First-principles data

With DFT (r2SCAN), we obtain for trigonal BaAg₂S₂ in P3̄m1 (remark: without LO-TO splitting) a highest zone-center phonon of 255 cm⁻¹.

Calculations on orthorhombic TiPO₄ in Cmcm with PET-OMAD-S (machine-learned potential) yield a volume of 11 Å³ per atom. In the lab, it shows a volume of 11.09 Å³/atom (diffraction).

Calculations on tetragonal ZrVPb in I4/mmm (with the lattice vectors of ZrVSb) with DFT-PBEsol yield a lowest optical phonon at the zone centre (negative if imaginary) of 68.74 cm⁻¹.

Calculations on trigonal Cr₂SiMoC₄ in P3m1 (with the lattice vectors of Ti₂SiMoC₄) with DFT (r2SCAN) (remark: without LO-TO splitting) yield a highest zone-center phonon of 675 cm⁻¹.

Calculations on trigonal Si₅Ge in P3m1 with GFN1-xTB (tight binding) yield a volume of 22 Å³ per atom.

With MS2, we obtain for tetragonal LuHfZr₂N in P4/mmm a density of states within about 0.2 eV of the Fermi level of 0.936 states/eV per atom.

Calculations on tetragonal Hf₈AlPb₃ in P422 with PET-OMat-S (machine-learned potential) yield a shear modulus (Hill average) of 63.97 GPa, a Young's modulus (Hill average) of 156.9 GPa, a highest zone-centre vibration of the computed cell of 313.9 cm⁻¹, an energy of mixing from Hf2Pb and Hf2Al in the I4/mcm structure of -28.71 meV/atom, a Poisson's ratio (Hill average) of 0.226 and a longitudinal speed of sound in a polycrystal of 3.787 km/s.

With G0W0+BSE, we obtain for wurtzite SiC a refractive index at 589 nm with excitons of 2.719. As measured, SiC (P63mc) has a refractive index of 2.6686 (2H, at 500 nm).

Calculations on monoclinic Li₂TlInI₄ in P2/m with MACE-MPA-0 (machine-learned potential) (remark: without LO-TO splitting) yield a highest zone-center phonon of 178 cm⁻¹.

With GW (G0W0@r2SCAN), we obtain for rhombohedral ordered Mg₀.₄Zn₀.₆S₀.₈Te₀.₂ in R3m (under biaxial strain of +1.5% in the (0001) plane, other dimensions fixed) a calculated smallest direct gap of 1.726 eV.

Calculations on Pb4SSe2Te in P4/mmm (-0.5% biaxial strain in the (001) plane) with DFT (LDA) (remark: without LO-TO splitting) yield a highest zone-center phonon of 183 cm⁻¹.

With PBEsol+DMFT, we obtain for B19 VPt in Pmma a largest lasting moment of a d shell in the paramagnet of 0.460 μB, a largest instantaneous moment of a d shell of 1.956 μB and a mass enhancement of the quasiparticles of 1.452.

Calculations on orthorhombic ordered Ga₀.₂Al₀.₈N in Immm (+3% uniaxial strain parallel to [010]) with vdW-DF-C09 yield a calculated band gap of 2.8 eV.

With hybrid DFT (HSE06), we obtain for Ag2GaBO4 in I-4 (+1.5% biaxial strain in the (001) plane, other dimensions held) a calculated band gap of 2.0 eV.

With TM, we obtain for monoclinic Ca₃Cd₆BiSb₂ in C2/m (remark: doubtful) a density of states within about 0.4 eV of the Fermi level of 0.343 states/eV per atom.

Calculations on cubic ordered Y₃Al₀.₅Ga₀.₅N in Fm3̄m with DFT (r2SCAN) yield a formation energy of -1.1 eV per atom.